Computed values

At the HSE06 level, titanium(IV) oxide(B) ([001], [010] shear strain component = +0.75%) shows a calculated smallest direct gap of 4.582 eV. Measurements on unstrained TiO2 (anatase, I41/amd) find a smallest direct gap of 3.98 eV (experiment quoted from earlier work).
According to TPSS, ordered Mg0.5Cd0.5S in P-4m2, #115 (-3.6% (001) biaxial strain, out-of-plane dimension fixed) has a calculated smallest direct gap of 2.417 eV.